Ga3 Pd2 Sr1 in P6/mmm was studied in GGA-PBEsol, where its elastic stiffness constant C$_{33}$ equals 186.5 GPa, its elastic stiffness constant C$_{44}$ equals 41.66 GPa and its ν (Hill average) equals 0.312.
A neutral Ir vacancy defect in Ca1 Ir1 La1 Sr2 in P4/mmm (supercell size: 30 atoms) was studied in MS-PBEl, where its DOS near E$_{F}$ (about ±0.4 eV) equals 0.913 states/eV per atom.
Within r²SCAN, chalcopyrite CuInTe$_{2}$ is found to have a calculated widest DOS gap near the Fermi level E$_{F}$ of 0.429 eV and a calculated E$_{LUMO}$ − E$_{HOMO}$ of 0.429 eV. In experiments on CuInTe2 (I-42d), the band gap is 0.95 eV.
Within HSE, As3 Ga1 In3 P1 in P3m1 is found to have a lattice parameter along the a axis of 4.198 Å, a cell parameter along the c axis of 13.83 Å, a D$_{calc}$ of 5.271 g cm⁻³, an average nearest-neighbor distance of 2.546 Å and a minimum interatomic distance of 2.469 Å.
Within WC, a neutral Hf vacancy defect in Hf1 N2 Ti1 in P6$_{3}$/mmc (32-site supercell, all Δμ = 0 relative to the elemental phases) (remark: doubtful: it includes the strain energy of another functional's geometry) is found to have a formation energy of 4.5 eV.
A neutral Zr vacancy defect in La1 Te3 Zr1 in C2/m (supercell size: 30 atoms) was studied in r²SCAN, where its DOS near E$_{F}$ (about ±0.4 eV) equals 0.390 states/eV per atom.
Within rVV10, a nanosheet of Se10 Sn2 Ti2 Zr1 in C2/m (layer number N = 1) is found to have a valence band maximum below the vacuum level of 5.7 eV.
Within GGA-PBEsol, the (100) face of Mg1 Si1 Te4 Tl2 in I$\bar{4}$2m (8.3 Å thin film) is found to have a surface energy per unit area of 0.2 J/m².
Within PET-MAD-S 1.6 (machine-learned potential), H1 N1 Sr2 in R$\bar{3}$m is found to have a volume per atom of 20 Å³ per atom.
Al-site Ge (next to 1 As and 3 P) in Al3 As1 B2 P4 in Cm (substituted fraction x = 1/21) was studied in HSE (remark: doubtful: the cell isn't fully relaxed), where its calculated widest DOS gap near the Fermi level E$_{F}$ equals 1.190 eV and its calculated E$_{LUMO}$ − E$_{HOMO}$ equals 0.000 eV.
A neutral Ti antisite on the Zr site in N5 Ti3 Zr2 in Immm (supercell size: 50 atoms) was studied in r²SCAN, where its DOS near E$_{F}$ (about ±0.4 eV) equals 0.426 states/eV per atom.
A neutral Ru vacancy defect (next to 1 Ag, 9 Al and 4 Ru) in Ag1 Al6 Ni1 Ru2 in Amm2 (supercell size: 30 atoms) was studied in r²SCAN+rVV10, where its DOS near E$_{F}$ (about ±0.4 eV) equals 0.245 states/eV per atom.
Within optB86b-vdW, tau-MnAl in P4/mmm is found to have a net magnetization of 1.2 μ_B/atom.
Si-site Mg in Si1 Ta2 in I4/mcm (with 25% magnesium) was studied in GGA-PBEsol, where its DOS near E$_{F}$ (about ±0.4 eV) equals 0.626 states/eV per atom.
Within SCAN+rVV10, P-site Si in chalcopyrite CdGeP$_{2}$ (with 6.25% silicon) is found to have a net magnetic moment of the simulation cell (spin only) of 1 μ_B and a maximum local spin moment of 0.172 μ_B.
Within SevenNet-l3i5 (machine-learned potential), Be substituting for Pd in Pd3In in Pm-3m (1 in 24) is found to have a substitution energy E$_{sub}$ of 0.0 eV.